{"compound": "TiCd2", "space_group": "P6/mmm", "method": "DFT-PBEsol", "electronic DOS in a window of about ±0.2 eV centered on the Fermi energy [states/eV per atom]": 0.964, "mean carrier speed at the Fermi energy [10⁵ m/s]": 2.886, "spin polarisation in the vicinity of the Fermi level [%]": 0.51, "G_Hill [GPa]": 47.07, "Hill-averaged Young's modulus [GPa]": 121.3, "second-order elastic constant C11 [GPa]": 175.5}
{"compound": "La4BiAsSb2", "space_group": "P2/m, No. 10", "method": "PET-OMAD-S (machine-learned potential)", "remark": "without LO-TO splitting", "top zone-centre optical mode [cm-1]": 145}
{"compound": "Mg2Si3", "space_group": "Pnnm", "method": "HISS", "calculated bandgap [eV]": 0.0}
{"compound": "MoV2C2", "space_group": "R-3m, No. 166", "method": "AM05", "average volume per atom [Å³/atom]": 11}
{"compound": "Sc4Au3In", "space_group": "R-3m, No. 166", "system": "at 3 GPa", "method": "DFT-r2SCAN", "cell parameter a [Å]": 4.797, "lattice constant c [Å]": 23.53, "crystallographic density Dx [g cm⁻³]": 9.409, "average nearest-neighbour interatomic distance [Å]": 2.861, "shortest In nearest-neighbour distance [Å]": 2.987, "longest In bond length in the first coordination shell [Å]": 3.275}
{"compound": "AlGaSnI6", "space_group": "R3, No. 146", "system": "-0.5% uniaxial strain along [1-100]", "method": "TASK", "calculated lowest direct bandgap [eV]": 3.334}
{"compound": "HgGaSTe", "space_group": "P-3m1, No. 164", "method": "vdW-DF3-opt2", "electronic DOS in a window of about ±0.2 eV centered on the Fermi energy [states/eV per atom]": 0.235}
{"compound": "ZrPdAg2", "space_group": "I4/mmm, No. 139", "method": "DFT-PBEsol", "θD^el [K]": 248.0}
{"compound": "AlB2-type CrB2", "system": "+2.25% biaxial strain in the (11-20) plane", "method": "SOGGA", "average volume per atom [Å³/atom]": 8, "observed": "unstrained CrB2 (P6/mmm): volume = 7.82 Å³/atom (diffraction)"}
{"compound": "LiCuInAlTe2S2", "space_group": "P1, No. 1", "method": "DFT-PBEsol", "vL (polycrystal) [km s⁻¹]": 4.032, "aggregate shear-wave velocity VS [km s⁻¹]": 2.091, "θD^el [K]": 241.0}
{"compound": "CuNiO2", "space_group": "C2/m, No. 12", "system": "-1% biaxial strain in the (001) plane", "method": "DFT-HSE06", "remark": "doubtful", "maximum atom-resolved spin moment [μB]": 1.656}
{"compound": "ZnPb5Se6", "space_group": "C2/m, No. 12", "method": "DFT-r2SCAN", "mean distance between the zinc site and the 6 closest atoms [Å]": 2.778}
{"compound": "Mg2Cd4S3Se3", "space_group": "P3m1", "system": "+2% biaxial strain in the (0001) plane, other dimensions held", "method": "DFT-PBEsol", "remark": "doubtful", "average ε∞": 6.034, "static refractive index n(0) averaged over directions": 2.456}
{"compound": "TaPt", "space_group": "Pmma, No. 51", "system": "-1% uniaxial strain along [001]", "method": "DFT (LDA)", "electronic DOS in a window of about ±0.2 eV centered on the Fermi energy [states/eV per atom]": 0.810, "mean carrier speed at the Fermi energy [10⁵ m/s]": 3.973}
{"compound": "LiSe", "space_group": "P-1, No. 2", "method": "DFT-HSE06", "calculated bandgap [eV]": 1.7}
{"compound": "BeZn3S4", "space_group": "P-43m", "system": "+1.6% uniaxial strain along [001], other dimensions held", "method": "DFT (LDA)", "εs": 9}
{"compound": "1T-NbSe2", "space_group": "P-3m1, No. 164", "system": "at 4 GPa", "method": "BEEF-vdW", "electronic DOS in a window of about ±0.2 eV centered on the Fermi energy [states/eV per atom]": 0.564, "mean carrier speed at the Fermi energy [10⁵ m/s]": 4.972}
{"compound": "Sc2S2Se", "space_group": "Immm, No. 71", "method": "DFT-HSE06", "average volume per atom [Å³/atom]": 23}
{"compound": "Cd2SnSiSb4", "space_group": "I-4, No. 82", "method": "DFT-r2SCAN", "E_form [eV/atom]": 0.0}
{"compound": "FeSi", "space_group": "Pm-3m, No. 221", "system": "at 9 GPa", "method": "PET-OMAD-S (machine-learned potential)", "average volume per atom [Å³/atom]": 10}
{"compound": "Ba2C2Te", "space_group": "C2/m, No. 12", "method": "DFT-r2SCAN", "average volume per atom [Å³/atom]": 31}
{"compound": "BaAsH", "space_group": "R3m", "method": "DFT (LDA)", "E_form [eV/atom]": -0.8}
{"compound": "NbZrN", "space_group": "P4/nmm, No. 129", "method": "DFT-HSE06", "electronic DOS in a window of about ±0.2 eV centered on the Fermi energy [states/eV per atom]": 0.489}
{"compound": "Ga4PSb3", "space_group": "P3m1", "method": "DFT-r2SCAN", "lowest optical phonon frequency at Γ (imaginary shown as negative) [cm-1]": 39.92}
{"compound": "BaSb2O6", "space_group": "P4/mmm, No. 123", "system": "-1% biaxial strain in the (001) plane", "method": "revTPSS", "electronic DOS in a window of about ±0.2 eV centered on the Fermi energy [states/eV per atom]": 0.211}
{"compound": "α-AlF3", "space_group": "R-3c, No. 167", "method": "RPA@r2SCAN", "E_form [eV/atom]": -3.8, "observed": "formation enthalpy = -1504.1 kJ/mol (hexagonal, 298 K)"}
{"compound": "Sc2Te", "space_group": "I4/mmm, No. 139", "system": "+1.5% biaxial strain in the (001) plane", "method": "DFT (LDA)", "electronic DOS in a window of about ±0.2 eV centered on the Fermi energy [states/eV per atom]": 0.959, "strain energy per atom [meV per atom]": 4.413, "mean in-plane normal stress in the tension-positive convention [GPa]": 2.000}
{"compound": "Zn4TeSe3", "space_group": "P-43m, No. 215", "method": "B1WC", "calculated bandgap [eV]": 1.9}
{"compound": "GaBNP", "space_group": "Pmc21, No. 26", "system": "-1.2% uniaxial strain along [100]", "method": "DFT-HSE06", "calculated lowest direct bandgap [eV]": 1.496}
{"compound": "Hf3Se5Te", "space_group": "R3, No. 146", "method": "rVV10", "bulk modulus B0 [GPa]": 33}
{"compound": "Rb2CdF2Cl2", "space_group": "I4/mmm", "method": "r2SCAN+D3(BJ)", "calculated lowest direct bandgap [eV]": 4.736}
{"compound": "MgZn2Se2Te", "space_group": "P3m1", "method": "SCAN", "calculated lowest direct bandgap [eV]": 0.932}